According to GGA-PBE, trigonal Ga$_{2}$NAs(11$\bar{2}$0) surface in P3m1 (7.3 Å film) has a calculated band gap of 0.56 eV. At the GGA-PBE level, NbCoNiSi2 in I-4m2 (remark: doubtful: it includes the strain energy of another functional's geometry) shows a formation energy from the elements of -0.51 eV atom⁻¹. At the GGA-PBE level, a Zr dopant on a Fe site in a sheet of iron trichloride (FeCl$_{3}$) (1 in 8) (remark: doubtful: the moment doesn't fit the electron count, so bands are partly filled on this k-mesh) shows a net magnetic moment of the simulation cell (spin only) of 5.043 μ_B and a largest on-site spin moment of 3.778 μ_B. At the GGA-PBE level, rock-salt PbTe in Fm-3m shows a calculated lowest direct bandgap of 0.832 eV. In experiments on it, the smallest direct gap is 0.32 eV (rocksalt, 300 K, direct). At the MACE-MPA-0 (machine-learned potential) level, trigonal ordered Zn$_{0.125}$Cd$_{0.875}$Te in P3m1 shows a volume per atom of 35.9 Å^3/atom. At the r2SCAN+D3(BJ) level, rhombohedral ordered GaSe$_{0.5}$S$_{0.5}$ in R3m (remark: doubtful: it includes the strain energy of another functional's geometry) shows a formation energy from the elements of -0.73 eV atom⁻¹. According to GGA-PBEsol, tetragonal strontium copper antimonide SrCu$_{2}$Sb$_{2}$ in P4/nmm has a unit-cell parameter a of 4.524 Å and a lattice parameter c of 10.66 Å. As measured, it has a = 4.516, c = 10.901 Å (CaBe2Ge2-type tetragonal, 300 K, powder XRD). At the rev-vdW-DF2 level, a freestanding sheet of rhombohedral SnZnSSe in R3m (2 layers) shows an average nearest-neighbor distance of 2.503 Å, a vertical height h between the lowest and highest atoms of 12.84 Å and a mean interlayer distance of 7.960 Å. According to GGA-PBEsol, a freestanding sheet of zinc(II) iodide (ZnI$_{2}$) has a calculated largest eigenvalue gap in the neighborhood of the Fermi level of 2.789 eV and a calculated E$_{gap}$ (HOMO-LUMO) of 2.789 eV. According to GGA-PBEsol, L10 CoPt in P4/mmm (remark: doubtful: it includes the strain energy of another functional's geometry) has a formation energy from the elements of -0.06 eV atom⁻¹. At the GGA-PBE level, monoclinic In$_{2}$GeSiO$_{7}$ in Cm shows a volume per atom of 12.9 Å^3/atom. According to mBJ, rhombohedral calcium cadmium tin oxide CaCdSn$_{2}$O$_{6}$ in R3 has an electron effective mass m* of 0.37 mₑ. According to PW91, a neutral Sn-on-Si antisite defect (next to 4 Si) in cubic ordered Sn$_{0.125}$Si$_{0.875}$ in P$\bar{4}$3m (32-atom cell, Si-rich) (remark: doubtful: it includes the strain energy of another functional's geometry) has a ΔE$_{f}$ of -0.15 eV. At the r²SCAN level, Ge substituting for Sb (site 1 of 2) in Ga3AsSb2 in P3m1 (under +3% of biaxial strain in the (0001) plane ({111} on the underlying cubic axes), 1 in 8) (remark: doubtful: it includes the strain energy of another functional's geometry) shows a substitutional energy of 0.73 eV. According to optB88-vdW, cubic Au-Ag-Sn compound Au$_{2}$AgSn in Fm$\bar{3}$m has a density of states within about 0.4 eV of the Fermi energy of 0.230 states/eV per atom. At the GGA-PBEsol level, a Sb dopant on a Te site (site 1 of 6) in triclinic cadmium mercury zinc telluride CdHgZnTe$_{3}$ in P1 (1 in 18) (remark: doubtful) shows a substitutional energy of 1.20 eV. According to GGA-PBE, the (101) surface of tetragonal strontium iron arsenide (SrFe$_{2}$As$_{2}$) in I4/mmm (3.7 Å film) (remark: doubtful) has an EA of 4.14 eV. At the revTPSS level, hexagonal elemental tin (Sn) in P6$_{3}$/mmc shows a density of states within about 0.4 eV of the Fermi energy of 0.088 states/eV per atom. According to GGA-PBEsol, In2AlSb3 in Cm has a unit-cell parameter a of 15.00 Å, a b of 4.531 Å, a lattice parameter c of 12.78 Å and an interaxial angle β in the conventional cell of 115.2 degrees. At the SevenNet-l3i5 (machine-learned potential) level, a S dopant on a N site in trigonal HfNbCN in P3m1 (1 in 9) shows a substitutional energy of 1.56 eV. At the PET-OMAD-S (machine-learned potential) level, tetragonal ordered Sc$_{0.75}$In$_{0.25}$N(110) surface in P4/mmm (11.4 Å film) shows a surface energy γ of 1.17 J/m2. According to GGA-PBEsol, tetragonal thorium(IV) silicate (ThSiO$_{4}$) in I4$_{1}$/amd has a harmonic average of the effective mass of holes over crystal directions of 1.242 mₑ. At the HSE06@PBE level, a freestanding sheet of trigonal boron monoarsenide (BAs) in P3m1 (1 layer) shows a valence band maximum below the vacuum level of 5.12 eV. According to PBE+U, orthorhombic ordered K$_{1.5}$Rb$_{0.5}$NiO$_{2}$ in Amm2 (remark: doubtful: it includes the strain energy of another functional's geometry) has an energy of mixing ΔE$_{mix}$ (reference states: Rb$_{2}$NiO$_{2}$ and K$_{2}$NiO$_{2}$, both in space group I4/mmm) of 5.942 meV per atom.